First-principles data

* orthorhombic CuSiO3 (No. 51), Li_Cu, substituted fraction x = 1/8: rVV10 (remark: not the ground state) theoretical largest eigenvalue gap in the neighborhood of the Fermi level 1.619 eV, theoretical HOMO-LUMO energy gap ΔE_HL 0.000 eV; vs lab value: undoped CuSiO3 (dehydrated dioptase, R-3): band gap = 3.52 eV (powder, 300 K, UV-VIS reflectance)
* Zr4CoPt (P4/mcc), (101) surface, 4.1 Å film: r²SCAN γ_surf 1.8 J/m2
* WSrO4, (010)-oriented film, thickness t ≈ 12 Å (ordered-cell indices): TASK VBM depth below vacuum 7.2 eV
* monoclinic NiMg2Br6 (No. 12), isolated sheet, 2-layer slab: r²SCAN+rVV10 VBM depth below vacuum 7.0 eV